DFT results

We ran PBEsol on a sheet of VSSe and found that its maximum local spin moment is 0.706 Bohr magnetons.

When zinc-blende CdS in F-43m is calculated with PBE+D4, the calculated Eg is 1.04 eV. Measurements on CdS (F-43m) find a band gap of 2.4 eV (zincblende, 300 K, direct).

We ran PBEsol on CO2 in P3121 (at 4 GPa) and found that its H − H(P41212) is 72.01 meV/atom.

When Sr2HfTiO6 in No. 87 is calculated with PBEsol (remark: doubtful), the conduction-band effective mass is 0.77 m_e.

We ran SevenNet-l3i5 (machine-learned potential) on In2Ga3Sb5 in No. 5 and found that its θD from elastic constants is 177.8 K.

When TaWMo2S8 in No. 44 (biaxial ε∥ = +1.2%, (010) plane) is calculated with r2SCAN+D3(BJ), the density of electronic states g(E) within roughly 0.4 eV on either side of the Fermi level is 0.195 states/eV per atom, the E_strained − E_unstrained is 4.671 meV/atom and the average of the two in-plane principal stresses (tension taken as positive) is 3.341 GPa.

We ran PBE on zinc-blende SiGe and found that its relative total energy (I-4m2 phase taken as zero) is -282.3 meV/atom.

We ran HSEsol on a sheet of GeSb2Se4 (-1% uniaxial strain in its plane, at right angles to a shortest lattice vector) (remark: doubtful: the step to a band edge, which was taken from another method's bands, may not hold here) and found that its calculated Eg is 0.29 eV.

We ran PBE on CSi7 in No. 146 (biaxial ε∥ = +1.6%, (0001) plane) and found that its volume per atom is 16.6 Å³ per atom.

When Mn2Sb2Te5 in No. 164 (under +4.5% shear between [1-100] and [0001]) is calculated with HSEsol, the maximum local spin moment is 4.482 Bohr magnetons.

We ran rev-vdW-DF2 on cubic niobium mononitride and found that its calculated Eg is 0.00 eV. When it is measured, the band gap is 0 eV (a metal, no gap).

We ran PBEsol on TaGeSi in No. 107 (-1% uniaxial deformation along [110]) and found that its volume per atom is 15.0 Å³ per atom.

We ran PBEsol on Pb2GaVO6 in P4/mmm (at 8 GPa) and found that its calculated Eg is 0.00 eV.

We ran WC on Ag6InSn in No. 123 and found that its density of electronic states g(E) within roughly 0.2 eV on either side of the Fermi level is 0.299 states/eV per atom.

We ran PET-OMAD-S (machine-learned potential) on zinc-blende cadmium(II) telluride in No. 216 (+1.2% uniaxial deformation along [111]) and found that its volume per atom is 34.4 Å³ per atom. In experiments on unstrained CdTe (F-43m), the volume is 34.01 Å³/atom (diffraction).

We ran PBEsol on rubidium hexafluoroantimonate (RbSbF6) in No. 148 (biaxial ε∥ = -1.2%, (10-10) plane) and found that its c-axis lattice parameter is 7.648 Å, its theoretical density is 4.115 g cm⁻³, its average nearest-neighbour interatomic distance is 2.037 Å, its shortest center-to-vertex distance in the Sb coordination polyhedron is 1.909 Å, its maximum first-shell Sb–neighbour separation r_max is 1.909 Å and its εzz (z normal to the (10-10) plane) is 0.662 %. When unstrained RbSbF6 (R-3) is measured, c = 7.861 Å (single crystal, single-crystal X-ray diffraction).